First-principles data

orthorhombic Sn₂GePb₅ (space group Cmm2, No. 35), +3% biaxial strain in the (001) plane
functional: HSE06
mean atomic volume: 38.4 Å3/atom

tetragonal Rb₄OBr₂ (space group I4/mmm, No. 139)
functional: PET-MAD-S 1.6 (machine-learned potential)
mean atomic volume: 36.7 Å3/atom
expt.: volume = 36.52 Å³/atom (diffraction)

monoclinic thallium potassium indium chloride TlK₂InCl₄ (space group P2/m, No. 10)
functional: r2SCAN+rVV10
mean atomic volume: 31.2 Å3/atom

Fe (space group Fm-3m)
functional: LAK
remark: doubtful
mean atomic volume: 10.4 Å3/atom
expt.: volume = 11.58 Å³/atom (diffraction)

tetragonal rubidium lithium zinc selenide RbLiZnSe₂ (space group I4̄m2, No. 119)
functional: MACE-MPA-0 (machine-learned potential)
mean atomic volume: 25.6 Å3/atom

hexagonal manganese germanide Mn₂Ge (space group P6₃/mmc, No. 194), -0.5% biaxial strain in the (0001) plane
functional: SevenNet-0 (machine-learned potential)
mean atomic volume: 12.7 Å3/atom

Ba2NbSnO6 (space group Fm-3m)
functional: BEEF-vdW
mean atomic volume: 15.5 Å3/atom

Nb2Co (space group I4/mmm)
functional: LDA
mean atomic volume: 14.9 Å3/atom

Ti3Mo3Ge2Si (space group P-62m), +1% uniaxial strain along [0001]
functional: PBEsol
mean atomic volume: 15.2 Å3/atom

Si5C2Ge3 (space group R3m), at 8 GPa
functional: r2SCAN+SOC
mean atomic volume: 15.4 Å3/atom

In2GaAlP4 (space group P-4m2)
functional: BEEF-vdW
mean atomic volume: 23.6 Å3/atom

orthorhombic ZnAlNO (space group Pmc2₁, No. 26)
functional: r2SCAN
mean atomic volume: 11.0 Å3/atom

omega-titanium, +2.4% uniaxial strain along [1-100]
functional: LDA
mean atomic volume: 16.1 Å3/atom
expt.: unstrained Ti (P63/mmc): volume = 17.66 Å³/atom (diffraction)

trigonal barium zinc fluoride Ba₂ZnF₆ (space group P3̄m1, No. 164), -1.5% uniaxial strain along [0001]
functional: SevenNet-0 (machine-learned potential)
mean atomic volume: 15.3 Å3/atom

monoclinic Sr₂N₂H (space group C2/c, No. 15)
functional: BEEF-vdW
mean atomic volume: 18.7 Å3/atom

orthorhombic SbSeCl (space group Cmc2₁, No. 36)
functional: LDA
mean atomic volume: 26.3 Å3/atom